Pt2Pd3 (I4/mmm), +0.5% biaxial strain in the (110) plane by EAM (force field) (remark: without LO-TO splitting) -> top optical phonon 194 cm⁻¹
AgIn₃As₂S₂ (P4̄m2, #115), at 4.5 GPa by optPBE-vdW (remark: without LO-TO splitting) -> top optical phonon 292 cm⁻¹
Sr₂RuN₂ (I4/mmm, #139) by MACE-MPA-0 (machine-learned potential) (remark: without LO-TO splitting) -> top optical phonon 764 cm⁻¹
ordered Cd₀.₇₅Hg₀.₂₅Se (R3m, #160), in the unit cell of Cd₃HgS₄ by HSE06 (remark: without LO-TO splitting) -> top optical phonon 230 cm⁻¹
SiGe₄C (P3m1, #156), at 4.5 GPa by PET-OMat-S (machine-learned potential) (remark: without LO-TO splitting) -> top optical phonon 636 cm⁻¹
LuRuSn (P4/nmm, #129) by PBEsol (remark: without LO-TO splitting) -> top optical phonon 224 cm⁻¹
Ag₃TaSe₄ (P4̄3m, #215) by PET-MAD-S 1.6+D3(BJ) (machine-learned potential) (remark: without LO-TO splitting) -> top optical phonon 248 cm⁻¹
AgNCO (Cmcm), +1.6% biaxial strain in the (010) plane, other dimensions held by r2SCAN+D3(BJ) (remark: without LO-TO splitting) -> top optical phonon 2173 cm⁻¹
ordered KSe₀.₅S₀.₅ (P6₃mc, #186), (0001) plane strained biaxially by +3% by PBEsol (remark: without LO-TO splitting) -> top optical phonon 357 cm⁻¹
ordered Sc₀.₄In₀.₄Al₀.₂N (R3̄m, #166) by PBEsol (remark: without LO-TO splitting) -> top optical phonon 661 cm⁻¹
ReMoS₃Te (P3m1, #156) by HSE06+D3(BJ) (remark: without LO-TO splitting) -> top optical phonon 491 cm⁻¹
Sn₂HgO₂Cl₂ (C2/m, #12) by rVV10 (remark: without LO-TO splitting) -> top optical phonon 464 cm⁻¹
Co₂Ge₂Si (P3̄m1, #164) by PBEsol (remark: without LO-TO splitting) -> top optical phonon 334 cm⁻¹
Pt₄Cu (I4/m, #87) by HSE06 (remark: without LO-TO splitting) -> top optical phonon 187 cm⁻¹
AuCu₂Al (Pmmm, #47) by PET-MAD-S 1.6 (machine-learned potential) (remark: without LO-TO splitting) -> top optical phonon 285 cm⁻¹
LaSbO₄ (C2/c, #15) by r2SCAN (remark: without LO-TO splitting) -> top optical phonon 715 cm⁻¹
RbMgBi (P4/nmm, #129), (110) plane strained biaxially by -0.75% by HSE06 (remark: without LO-TO splitting) -> top optical phonon 247 cm⁻¹
ZrGe3S2Se6 (Pm) by rVV10 (remark: without LO-TO splitting) -> top optical phonon 301 cm⁻¹
WNbC₂ (R3m, #160) by HSE06 (remark: without LO-TO splitting) -> top optical phonon 740 cm⁻¹
La₆Al₂O (Fm3̄m, #225), uniaxially strained by +1.5% along [110], zero transverse strain by MACE-MPA-0 (machine-learned potential) (remark: without LO-TO splitting) -> top optical phonon 239 cm⁻¹
CsMgAgS₂ (Cmme, #67), (010) plane strained biaxially by -1.5% by HSE06 (remark: without LO-TO splitting) -> top optical phonon 389 cm⁻¹
Sb₂SSeTe (P2₁/m, #11), +3% (010) biaxial strain, out-of-plane dimension fixed by rVV10 (remark: without LO-TO splitting) -> top optical phonon 246 cm⁻¹
HgHfCl₆ (R3̄, #148) by r2SCAN (remark: without LO-TO splitting) -> top optical phonon 340 cm⁻¹
EuOH (R3̄m, #166), (0001) plane strained biaxially by -1.5% by r2SCAN (remark: without LO-TO splitting) -> top optical phonon 957 cm⁻¹
La₄Mg₃Ga (R3̄m, #166), at 3 GPa by HISS (remark: without LO-TO splitting) -> top optical phonon 226 cm⁻¹
ordered ZnS₀.₇₅Se₀.₂₅ (Amm2, #38) by r2SCAN (remark: without LO-TO splitting) -> top optical phonon 324 cm⁻¹
Mg₂YPd₃ (P4/mmm, #123) by PET-MAD-S 1.6 (machine-learned potential) (remark: without LO-TO splitting) -> top optical phonon 289 cm⁻¹
Na₂YKI₅Br (P1, #1), in the unit cell of Na₂YAgI₅Br by HSE06 (remark: without LO-TO splitting) -> top optical phonon 187 cm⁻¹
MgLi₂SnTe₄ (I4̄, #82) by SevenNet-l3i5 (machine-learned potential) (remark: without LO-TO splitting) -> top optical phonon 314 cm⁻¹
CaPb₂F₆ (Immm, #71), in the unit cell of SrPb₂F₆ by PBEsol (remark: without LO-TO splitting) -> top optical phonon 309 cm⁻¹
rhombohedral S (R3̄, #148), at 2 GPa by SevenNet-l3i5+D3(BJ) (machine-learned potential) (remark: doubtful: it relaxed to a cell whose proportions differ from the given one's by over 8%; without LO-TO splitting) -> top optical phonon 501 cm⁻¹ [expt.: S (R-3) at ambient pressure: highest zone-centre phonon 471 cm⁻¹ (183 K, Raman)]
Nb₂Ru (I4/mcm, #140), in the unit cell of Nb₂Fe by r2SCAN (remark: without LO-TO splitting) -> top optical phonon 325 cm⁻¹